Calculated properties

| Formula | Space group | System | Functional | Remark | Result | expt. |
|---|---|---|---|---|---|---|
| O2Zr | #225 | in the CeO2 lattice | HSE | - | calculated E_g (direct) 4.695 eV | unstrained O2Zr (monoclinic, P21/c): smallest direct gap 5.3 eV (electron energy loss spectroscopy) |
| Ta2Nb4C3N3 | P3m1 | - | vdW-DF | - | electronic density of states near the Fermi level (within about 0.4 eV) 0.408 states/eV per atom | - |
| GeS2 | P42/nmc | -1.5% biaxial strain in the (001) plane | GW (G0W0@PBE) | - | calculated E_g (direct) 2.540 eV | - |
| In3GaSbAs3 | Pm | -1.5% biaxial strain in the (001) plane | GGA-PBE | - | atomic volume 29.2 Å3/atom | - |
| Ta5TiC6 | C2/m | +1.5% biaxial strain in the (001) plane | r²SCAN | - | calculated band gap 0.00 eV | - |
| C5Si4Ti | #156 | - | GFN1-xTB (tight binding) | - | bulk modulus K 192 GPa | - |
| Cu2NiPt | #8 | - | GGA-PBE | doubtful | spin polarisation in the vicinity of the Fermi level -25.50 % | - |
| Ru4GeSi | P-6m2 | at 6 GPa | LDA | - | electronic density of states near the Fermi level (within about 0.2 eV) 1.361 states/eV per atom | - |